DFT results

crystal	symmetry	case	experimental value	method	result
SnGeO4	P21/c	+0.8% biaxial strain in the (001) plane	-	DFT (PBEsol)	lattice constant a 4.947 Å; lattice constant b 4.950 Å; lattice constant c 4.900 Å; density 7.078 g/cm³; mean distance to the nearest neighbour 1.926 Å; shortest distance from Ge to its first shell of neighbours 1.870 Å
SnSi$_{2}$CGe$_{2}$	No. 44	-	-	DFT-LDA	lattice constant a 3.766 Å; lattice constant b 11.13 Å; lattice constant c 5.324 Å; density 4.943 g/cm³; mean distance to the nearest neighbour 2.101 Å; shortest distance from C to its first shell of neighbours 1.875 Å
Ni$_{5}$V$_{2}$Ge$_{5}$	No. 63	-	-	DFT (PBE)	lattice constant a 5.045 Å; lattice constant b 10.32 Å; lattice constant c 12.45 Å
GeSi$_{5}$	No. 12	-	-	DFT (PBEsol)	lattice constant a 20.11 Å; lattice constant b 3.878 Å; lattice constant c 6.704 Å; density 2.869 g/cm³; mean distance to the nearest neighbour 2.358 Å; β of the conventional cell 109.4 °
Rb$_{2}$EuNb$_{2}$O$_{7}$	No. 139	-	-	PBE+U	lattice constant a 4.067 Å; lattice constant c 22.83 Å
cobalt fluoride	No. 136	ε$_{biax}$ = -3.6% in the (001) plane	unstrained CoF2 (P42/mnm): density = 4.46 g/cm³ (298 K); unstrained CoF2 (rutile, P42/mnm): a = 4.7, c = 3.19 Å	r2SCAN meta-GGA	lattice constant a 4.490 Å; lattice constant c 3.293 Å; density 4.848 g/cm³; mean distance to the nearest neighbour 1.946 Å; shortest distance from Co to its first shell of neighbours 1.946 Å; longest distance from Co to its first shell of neighbours 2.055 Å
ZrTa$_{2}$C$_{3}$	No. 11	[001] axis strained uniaxially by +1%	-	r2SCAN meta-GGA	lattice constant a 5.553 Å; lattice constant b 3.198 Å; lattice constant c 7.928 Å; density 11.54 g/cm³; mean distance to the nearest neighbour 2.248 Å; shortest distance from Ta to its first shell of neighbours 2.231 Å
Ag$_{3}$Cu$_{5}$O$_{4}$	No. 8	[001] axis strained uniaxially by -0.8%	-	DFT (PBEsol)	lattice constant a 6.310 Å; lattice constant b 5.995 Å; lattice constant c 9.097 Å; density 6.921 g/cm³; mean distance to the nearest neighbour 1.885 Å; shortest distance from O to its first shell of neighbours 1.801 Å
Ta3NbO10	Pm	-	-	DFT (PBE)	lattice constant a 3.868 Å; lattice constant b 3.886 Å; lattice constant c 13.15 Å; density 6.683 g/cm³; mean distance to the nearest neighbour 1.942 Å; β of the conventional cell 90.31 °
HfZrNb$_{2}$N$_{4}$	No. 25	-	-	DFT (PBEsol)	lattice constant a 3.034 Å; lattice constant b 5.504 Å; lattice constant c 5.257 Å; density 9.677 g/cm³; mean distance to the nearest neighbour 2.209 Å
Mo$_{3}$C$_{2}$P	No. 155	ε$_{biax}$ = +2% in the (0001) plane	-	DFT (PBE)	lattice constant a 5.384 Å; lattice constant c 8.746 Å; density 7.778 g/cm³; mean distance to the nearest neighbour 2.254 Å; shortest distance from P to its first shell of neighbours 2.356 Å; longest distance from P to its first shell of neighbours 2.356 Å
In2AlAs3	P3m1	-3% uniaxial strain along [1-100]	-	DFT (PBEsol)	lattice constant a 4.123 Å; lattice constant c 10.35 Å; density 5.140 g/cm³; mean distance to the nearest neighbour 2.524 Å; shortest distance from In to its first shell of neighbours 2.583 Å; longest distance from In to its first shell of neighbours 2.635 Å
AlB$_{3}$N$_{4}$	No. 187	-	-	PBE+D3(BJ)	lattice constant a 2.704 Å; density 2.232 g/cm³; mean distance to the nearest neighbour 1.561 Å
Hf$_{6}$Mn$_{8}$Fe$_{8}$Si$_{7}$	No. 160	-	-	DFT (PBE)	lattice constant a 8.134 Å; lattice constant c 19.87 Å
Na$_{2}$La$_{2}$Ti$_{3}$O$_{10}$	No. 139	-	a = 3.836, c = 28.538 Å (powder XRD)	r2SCAN meta-GGA	lattice constant a 3.843 Å; lattice constant c 28.59 Å; density 4.936 g/cm³; mean distance to the nearest neighbour 2.003 Å
ferroelectric LN	No. 161	ε$_{biax}$ = +1.5% in the (11$\bar{2}$0) plane	unstrained LiNbO3 (R3c): density = 4.64 g/cm³ (298 K); unstrained LiNbO3 (rhombohedral perovskite, R3c): a = 5.138, c = 13.848 Å	DFT (PBEsol)	lattice constant a 5.179 Å; lattice constant c 14.02 Å; density 4.580 g/cm³; mean distance to the nearest neighbour 1.915 Å; shortest distance from Nb to its first shell of neighbours 1.872 Å; longest distance from Nb to its first shell of neighbours 2.163 Å
V$_{2}$Se$_{5}$	No. 139	-	-	r2SCAN meta-GGA	lattice constant a 6.444 Å; lattice constant c 11.52 Å; density 3.450 g/cm³; mean distance to the nearest neighbour 2.318 Å; shortest distance from V to its first shell of neighbours 2.262 Å; longest distance from V to its first shell of neighbours 2.360 Å
V9Fe3Ga4	Pm	-	-	DFT (PBE)	lattice constant a 4.695 Å; lattice constant b 4.673 Å; lattice constant c 9.420 Å; β of the conventional cell 90.30 °
CdZnS$_{2}$	No. 156	[11$\bar{2}$0] axis strained uniaxially by +2%	-	DFT (PBE)	lattice constant a 4.002 Å; lattice constant c 6.602 Å; density 4.327 g/cm³; mean distance to the nearest neighbour 2.411 Å; shortest distance from Zn to its first shell of neighbours 2.352 Å; longest distance from Zn to its first shell of neighbours 2.440 Å
BiSb$_{3}$Te$_{6}$	-	two-dimensional structure	-	DFT (PBE)	lattice constant a 4.329 Å; lattice constant b 7.511 Å; mean distance to the nearest neighbour 3.037 Å; height between the outermost atoms 7.468 Å
zirconium molybdate	No. 164	ε$_{biax}$ = -0.75% in the (0001) plane	unstrained ZrMo2O8 (monoclinic, C2/c): density = 4.771 g/cm³ (powder, X-ray density, X-ray diffraction)	PBE+D3(BJ)	lattice constant a 5.879 Å; lattice constant c 5.955 Å; density 3.829 g/cm³; mean distance to the nearest neighbour 1.790 Å; shortest distance from Zr to its first shell of neighbours 2.079 Å; longest distance from Zr to its first shell of neighbours 2.079 Å
Pr2CN2O2	P-3m1	-0.75% uniaxial strain along [11-20]	unstrained Pr2CN2O2 (P-3m1): a = 3.914, c = 8.332 Å (powder X-ray diffraction)	DFT (PBEsol)	lattice constant a 3.854 Å; lattice constant c 8.235 Å; density 5.575 g/cm³; mean distance to the nearest neighbour 1.847 Å; shortest distance from Pr to its first shell of neighbours 2.306 Å; longest distance from Pr to its first shell of neighbours 2.321 Å
Ga$_{3}$AlAs$_{4}$	No. 25	-	-	DFT (PBEsol)	lattice constant a 4.010 Å; lattice constant b 8.024 Å; lattice constant c 5.656 Å; density 4.889 g/cm³; mean distance to the nearest neighbour 2.452 Å; shortest distance from As to its first shell of neighbours 2.450 Å
sinoite (disilicon dinitride oxide)	-	[100] axis strained uniaxially by +2%	Si2N2O (Cmc21): a = 8.872, b = 5.492, c = 4.849 Å (diffraction, on the paper's own axes); unstrained Si2N2O (orthorhombic, Cmc21): density = 2.81 g/cm³ (theoretical (full) density)	DFT (PBE)	lattice constant a 9.145 Å; lattice constant b 5.511 Å; lattice constant c 4.882 Å; density 2.705 g/cm³; mean distance to the nearest neighbour 1.684 Å; shortest distance from Si to its first shell of neighbours 1.650 Å